First-principles data

With optB86b-vdW, we obtain for NbLi3O4 [I-42m] an E_form of -2.59 eV atom⁻¹.
With HSE06, we obtain for Al2Ag2La [I4/mmm] (at 3 GPa) a density of states within about 0.2 eV of the Fermi energy of 0.436 states/eV per atom.
With PBEsol, we obtain for Ga4NP2As [Amm2] a density of states within about 0.2 eV of the Fermi energy of 0.094 states/eV per atom.
With r²SCAN, we obtain for BaSrAg2P2 [P-3m1] a length of lattice vector a of 4.452 Å, a cell length c of 8.633 Å, a calculated density of 5.633 g/cm^3 and a nearest-neighbor distance averaged over all atoms of 2.829 Å.
With r²SCAN, we obtain for ordered Sn0.5Ge2.5N4 [F-43m] (+0.8% biaxial strain in the (001) plane) a V/N of 10.6 Å^3/atom.
Calculations on ordered Rb0.5K1.5Po [P-4m2] with r²SCAN yield a V/N of 50.5 Å^3/atom.
Calculations on KGeO6I [P312] with LAK (remark: doubtful) yield a direction-averaged hole mass mh (harmonic mean) of 4.956 m₀.
Calculations on CaTi2O4-type Al2MgO4 (+0.5% uniaxial strain along [001]) with r²SCAN yield a V/N of 8.5 Å^3/atom. Experiment gives unstrained Al2MgO4 (Fd-3m) a volume of 9.42 Å³/atom (diffraction).
Calculations on Rh2CdHg3 [Cmmm] (+1.5% uniaxial strain along [010]) with r²SCAN yield a density of states within about 0.2 eV of the Fermi energy of 0.354 states/eV per atom, a strain-induced change in total energy of 0.924 meV/atom and a uniaxial stress σ (positive in tension) of 1.156 GPa.
With r2SCAN-L, we obtain for RhNbSb [F-43m] a V/N of 20.0 Å^3/atom.
Calculations on Cu2NiSc3 [Cmmm] (+3% biaxial strain in the (001) plane, other dimensions held) with LDA yield a density of states within about 0.2 eV of the Fermi energy of 0.749 states/eV per atom.
Calculations on LaLiTe2 [P-3m1] with r²SCAN yield a calculated direct gap Eg,dir of 1.874 eV.
Calculations on W7Ta [P4/mmm] with GFN1-xTB (tight binding) yield an incompressibility of 322 GPa.
Calculations on Ag2HgSiS4 [I-42m] with PBEsol yield an elastic modulus C33 of 85.03 GPa, an elastic modulus C44 of 22.80 GPa, a ν_VRH of 0.379, a polycrystalline P-wave velocity of 4.104 km s⁻¹, a polycrystalline shear wave velocity of 1.811 km s⁻¹ and an elastic Debye temperature θD of 218.1 K.
With r2SCAN+SOC, we obtain for Ir3ScB2 [P6/mmm] an E_form of -0.66 eV atom⁻¹.
With PBEsol, we obtain for TaNS [C2/m] (remark: doubtful: it relaxed to a cell whose proportions differ from the given one's by over 8%) a static dielectric constant κ of 16.0.